[r2SCAN] EuCuGa3 (I4mm, tetragonal): volume = 18.7 Å³ per atom [expt.: volume 19.39 Å³/atom (293 K, diffraction)]
[r²SCAN with HSE06 band edges] α-strontium aluminate, La_Sr, 2a site, fractional coordinates 0.2, 0, 0.03, growth limit where the defect forms most readily (remark: further charges may be stable): formation energy with Fermi level at valence band top (charge +1) = -4.08 eV
[r²SCAN+rVV10] TaBSe (R-3m, rhombohedral): exfoliation energy = 25.8 meV/Å², exfoliation energy = 39 meV/atom, layer states at Fermi level = 0.16 per eV per atom, layer work function = 4.89 eV, layer thickness between outermost nuclei = 6.63 Å
[r2SCAN] La2Cu2O5 (Pbam, orthorhombic), copper–lanthanum anti-site defect pair, charge: 0 (remark: ends as another defect, in which an exchanged atom lies far from the site that it was given): energy to exchange two nearby atoms = 3.50 eV